Simulation summary

## InGaS3 (Cc)
HSE03 results
median optical transition energy: 6.689 eV

## CaSnO3 (R-3), Zr substituting for Ca, 1 in 8
DSH results
remark: doubtful
computed largest E<sub>g</sub> near the Fermi energy: 3.356 eV
lab value: undoped CaSnO3 (R-3): band gap = 4.4 eV (powder, optical absorption)

## orthorhombic SrAg<sub>2</sub>Al<sub>5</sub> (Immm, orthorhombic), neutral vacant strontium site (Va<sub>Sr</sub>), pure-element reservoirs, 32-atom supercell
HSE06 results
remark: doubtful: it includes the strain energy of another functional's geometry
E<sub>form</sub>: 3.0 eV

## trigonal BiSb<sub>5</sub>Te<sub>9</sub> (P3m1, trigonal), substitutional tin on the bismuth site (Sn<sub>Bi</sub>), substitution level 1/4
HSE06+D3(BJ) results
computed largest E<sub>g</sub> near the Fermi energy: 0.308 eV
computed highest occupied to lowest unoccupied eigenvalue gap: 0.000 eV

## tetragonal ZrTiCu (P4/nmm, tetragonal), (100) slab, slab thickness = 6.1 Å
PBEsol results
workfunction: 3.6 eV

## Ni9Al2Ge (P4/mmm), neutral Ge vacancy, 48-atom cell
PBEsol results
density of states N(E) averaged over approximately E<sub>F</sub> ± 0.4 eV: 0.995 states/eV per atom
near-E<sub>F</sub> spin polarization: -25.13 %
total magnetization of the cell: 8.696 μ_B
maximum atom-resolved spin moment: 0.320 μ_B

## rhombohedral SnSb<sub>2</sub>Te<sub>4</sub> (R-3m, rhombohedral), substitutional hafnium on the antimony site (Hf<sub>Sb</sub>), substitution level 1/8
MACE-MPA-0 (machine-learned potential) results
remark: doubtful: it includes the strain energy of another functional's geometry
substitution energy E<sub>sub</sub>: -1.3 eV

## rhombohedral Bi<sub>3</sub>Se<sub>4</sub> (R-3m, rhombohedral), substitutional calcium on the bismuth site (Ca<sub>Bi</sub>) (site 2 of 2), substitution level 1/12
r2SCAN+D3(BJ) results
a-axis length: 4.279 angstrom
lattice parameter c: 38.72 angstrom
average distance from the dopant site to its 6 nearest neighbors: 3.003 angstrom
relative change in volume per atom: 0.287 %